1. ScAs2AlO6 (space group R3), under 7.5 GPa pressure: PET-OMat-S (machine-learned potential) mean atomic volume 12.3 Å³/atom
2. WMo3N4 (space group P3m1), under biaxial strain of -0.8% in the (0001) plane: PET-OMat-S (machine-learned potential) mean atomic volume 10.0 Å³/atom
3. GaAl4PAs4 (space group R3m), -2% biaxial strain in the (0001) plane: PBE mean atomic volume 22.3 Å³/atom
4. Hf2Zr3N5 (space group R-3m), +0.5% [010] uniaxial strain: PET-OMAD-S (machine-learned potential) mean atomic volume 11.6 Å³/atom
5. LaPd5 (space group P6/mmm), under biaxial strain of -1.5% in the (0001) plane: PBE mean atomic volume 18.5 Å³/atom [experimental value: unstrained LaPd5 (P6/mmm): volume 17.97 Å³/atom (diffraction)]
6. GeSiO4 (space group P21212), under 8 GPa pressure: rigid-ion Morse (force field) mean atomic volume 8.6 Å³/atom
7. Mo3VS8 (space group Imm2), +1% [001] uniaxial strain: PBE+D3(BJ) mean atomic volume 17.1 Å³/atom
8. yttrium monophosphide (space group Fm-3m): PBEsol mean atomic volume 22.0 Å³/atom [experimental value: volume 22.69 Å³/atom (diffraction)]